Mo₂TeSe₃ (space group P3m1) / r²SCAN+rVV10 / Debye-averaged speed of sound: 2.21 km/s / highest acoustic velocity v_max over all propagation directions: 4.91 km/s / minimum sound velocity over all directions: 1.51 km/s / characteristic acoustic impedance of the polycrystalline material: 25.6 MRayl / κ_min (Cahill, 300 K): 0.55 W/(m·K)
Na₂Mo₂O₇ (space group Cmce) / r2SCAN / Debye-averaged speed of sound: 2.91 km/s / highest acoustic velocity v_max over all propagation directions: 6.77 km/s / minimum sound velocity over all directions: 2.11 km/s / characteristic acoustic impedance of the polycrystalline material: 17.9 MRayl / κ_min (Cahill, 300 K): 0.87 W/(m·K)
pyrochlore Bi₂Ru₂O₇ / r2SCAN / Debye-averaged speed of sound: 3.50 km/s / highest acoustic velocity v_max over all propagation directions: 5.92 km/s / minimum sound velocity over all directions: 3.04 km/s / characteristic acoustic impedance of the polycrystalline material: 51.8 MRayl / κ_min (Cahill, 300 K): 1.08 W/(m·K)
Y₂O₂(O₂) (space group C2/m) / r2SCAN / Debye-averaged speed of sound: 3.40 km/s / highest acoustic velocity v_max over all propagation directions: 7.56 km/s / minimum sound velocity over all directions: 1.47 km/s / characteristic acoustic impedance of the polycrystalline material: 33.3 MRayl / κ_min (Cahill, 300 K): 1.07 W/(m·K)
PdV2O6 (space group P-1) / r²SCAN+U / Debye-averaged speed of sound: 3.17 km/s / highest acoustic velocity v_max over all propagation directions: 7.31 km/s / minimum sound velocity over all directions: 1.80 km/s / characteristic acoustic impedance of the polycrystalline material: 25.9 MRayl / κ_min (Cahill, 300 K): 1.09 W/(m·K)
ullmannite-type BiIrS / r2SCAN / Debye-averaged speed of sound: 2.87 km/s / highest acoustic velocity v_max over all propagation directions: 4.73 km/s / minimum sound velocity over all directions: 2.41 km/s / characteristic acoustic impedance of the polycrystalline material: 54.7 MRayl / κ_min (Cahill, 300 K): 0.69 W/(m·K)
MgMn₃Cr₈O₁₆ (space group P4̄m2) / r²SCAN+U / Debye-averaged speed of sound: 4.26 km/s / highest acoustic velocity v_max over all propagation directions: 7.99 km/s / minimum sound velocity over all directions: 3.18 km/s / characteristic acoustic impedance of the polycrystalline material: 36.6 MRayl / κ_min (Cahill, 300 K): 1.35 W/(m·K)
β-GaN / r2SCAN / Debye-averaged speed of sound: 4.70 km/s / highest acoustic velocity v_max over all propagation directions: 8.21 km/s / minimum sound velocity over all directions: 3.28 km/s / characteristic acoustic impedance of the polycrystalline material: 46.0 MRayl / κ_min (Cahill, 300 K): 1.37 W/(m·K); vs observed: GaN (P63mc): mean speed of sound = 4.939 km/s (single crystal, average of measured single-crystal elastic constants)
Zn₂PI (space group I4̄2d) / r2SCAN / Debye-averaged speed of sound: 2.34 km/s / highest acoustic velocity v_max over all propagation directions: 4.16 km/s / minimum sound velocity over all directions: 1.77 km/s / characteristic acoustic impedance of the polycrystalline material: 18.3 MRayl / κ_min (Cahill, 300 K): 0.50 W/(m·K)
ScInO₃ (space group P6₃cm) / r2SCAN / Debye-averaged speed of sound: 3.52 km/s / highest acoustic velocity v_max over all propagation directions: 7.45 km/s / minimum sound velocity over all directions: 2.56 km/s / characteristic acoustic impedance of the polycrystalline material: 36.6 MRayl / κ_min (Cahill, 300 K): 1.11 W/(m·K)
microcline KAlSi₃O₈ / r2SCAN / Debye-averaged speed of sound: 3.70 km/s / highest acoustic velocity v_max over all propagation directions: 8.57 km/s / minimum sound velocity over all directions: 2.48 km/s / characteristic acoustic impedance of the polycrystalline material: 16.4 MRayl / κ_min (Cahill, 300 K): 1.09 W/(m·K)
CuAuS (space group Cmcm) / r2SCAN / Debye-averaged speed of sound: 1.25 km/s / highest acoustic velocity v_max over all propagation directions: 4.14 km/s / minimum sound velocity over all directions: 0.62 km/s / characteristic acoustic impedance of the polycrystalline material: 25.7 MRayl / κ_min (Cahill, 300 K): 0.40 W/(m·K)